compound  symmetry  case  functional  remark  result  experimental value
Cs₂LiInBr₆  P4/mmm, tetragonal  P4/mmm order with 67% unlike pairs  optB86b-vdW  doubtful: it includes the strain energy of another functional's geometry  energy relative to the Fm-3m order 26.22 meV/atom  -
Ru₄Pt  P3̄m1, trigonal  -2% biaxial strain in the (0001) plane  PET-OMat-S (machine-learned potential)  -  volume 13.8 Å³/atom  -
Sc₃B₅N₈  C2, monoclinic  on the lattice of Al3B5N8  BLYP  doubtful  hole mass (harmonic mean over directions) 1.670 m_e  -
TaCo₂  Fd3̄m, cubic  -  DFT (r2SCAN)  doubtful; without LO-TO splitting  highest zone-center phonon 381 cm-1  -
AlVGe2  R3m  -  TPSS  -  theoretical band gap 0.00 eV  -
In₆As₅N  P31m, trigonal  +2.4% biaxial strain in the (0001) plane  DFT (LDA)  -  energy relative to the unstrained cell 11.83 meV/atom; mean in-plane stress, positive in tension 3.034 GPa  -
LaAu  Cmcm  -  DFT (r2SCAN)  -  lowest optical phonon at the zone centre (negative if imaginary) 60.21 cm⁻¹  -
312 MAX phase Ti₃C₂Ge  -  -  DFT (r2SCAN)  without LO-TO splitting  highest zone-center phonon 676 cm-1  highest zone-centre phonon = 664 cm⁻¹ (highest Raman-active mode, A1g, Raman spectroscopy)
stannic sulfide  Fd3̄m, cubic  -  HSE06@PBE  -  theoretical band gap 2.02 eV  SnS2 (hexagonal, P-3m1): band gap = 2.3 eV
SnGe₂O₆  C2, monoclinic  +2.4% biaxial strain in the (001) plane  DFT (r2SCAN)  -  electron effective mass 0.41 m_e  -
CaPbHfTiO₆  P4̄2₁m, tetragonal  -  PBEsol+U  -  volume 12.5 Å³/atom  -
CuAu-ordered InGaP₂  -  -  PET-OMat-S (machine-learned potential)  -  volume 23.6 Å³/atom  -
Zn₆SSe₂Te₃  P3m1, trigonal  -  PET-OMat-S (machine-learned potential)  -  volume 26.0 Å³/atom  -
NbSi₆C₇  R3m, rhombohedral  -  DFT (PBEsol)  -  volume 10.8 Å³/atom  -
CaCdZnS₃  P3m1, trigonal  -1% biaxial strain in the (0001) plane  DFT (PBE)  -  volume 25.3 Å³/atom  -
Mg₂Zn₃O₅  Cm, monoclinic  -  PBEsol+D3(BJ)  doubtful: it includes the strain energy of another functional's geometry  formation energy -2.09 eV/atom  -
gamma-SnF2  P41212  +2% biaxial strain in the (001) plane  LAK  -  volume 18.4 Å³/atom  unstrained SnF2 (P212121): volume = 18.11 Å³/atom (diffraction)
CdZnSeTe  R3m, rhombohedral  +1.6% biaxial strain in the (0001) plane  DFT (PBE)  without LO-TO splitting  highest zone-center phonon 194 cm-1  -
TiNiGeSi  Pmn2₁, orthorhombic  -  SevenNet-0 (machine-learned potential)  -  lowest optical phonon at the zone centre (negative if imaginary) 71.25 cm⁻¹  -
Fe5BiO8  R-3m  -  PBE+U  -  largest spin moment on one atom 4.150 μB  -
titanyl fluoride  P4/mmm, tetragonal  at 6 GPa  hybrid DFT (HSE06)  -  theoretical band gap 3.89 eV  TiOF2 (cubic, Pm-3m) at ambient pressure: band gap = 2.97 eV (powder, UV-Vis diffuse reflectance)
Co₂GeSi  P2₁, monoclinic  +4.5% uniaxial strain along [100], other dimensions held  DFT (PBE)  -  mean distance to the nearest neighbour 2.350 Å; shortest distance from Co to its first shell of neighbours 2.326 Å; longest distance from Co to its first shell of neighbours 2.915 Å  -
PbSiN₂  R3m, rhombohedral  -  PET-MAD-S 1.6+D3(BJ) (machine-learned potential)  -  formation energy -0.26 eV/atom  -
NaHfAl₄  Pm, monoclinic  -  DFT (PBEsol)  -  volume 18.7 Å³/atom  -